DFT results

At the r2SCAN level, BaMg3(P2O7)2 [P21/c] shows a r2SCAN gap without the coupling of 6.14 eV.
At the r2SCAN level, La2ZnTiO6 [R-3] shows a r2SCAN gap without the coupling of 3.45 eV. Experiment gives La2ZnTiO6 (P21/c) a band gap of 3.9 eV (powder, diffuse reflectance).
At the r2SCAN level, C3H6KNO5 [P21/c] shows a r2SCAN gap without the coupling of 4.99 eV.
According to r2SCAN, AgNbO(SeO3)2 [Cmcm] has a r2SCAN gap without the coupling of 1.78 eV. In the lab, it shows a band gap of 3.12 eV (powder, 295 K, diffuse reflectance).
According to r2SCAN, K3WN3 [Cmcm] has a r2SCAN gap without the coupling of 1.85 eV.
According to r2SCAN, BiZrO4 [P-1] has a r2SCAN gap without the coupling of 1.47 eV.
At the r2SCAN level, Ba2Ca2OSe2F2 [I4/mmm] shows a r2SCAN gap without the coupling of 3.61 eV.
According to r2SCAN, C4H4BrN2O3Rb [P21/c] has a r2SCAN gap without the coupling of 3.52 eV.
According to r2SCAN, Tl2AgCaCl5 [Cmc21] has a r2SCAN gap without the coupling of 3.48 eV.
At the r2SCAN level, Cs2OsO2Cl4 [I4/mmm] shows a r2SCAN gap without the coupling of 1.84 eV.
According to r2SCAN, BaYS2F [P4/mmm] has a r2SCAN gap without the coupling of 2.33 eV.
According to r2SCAN, Pb2Pt3O8 [C2/m] has a r2SCAN gap without the coupling of 1.07 eV.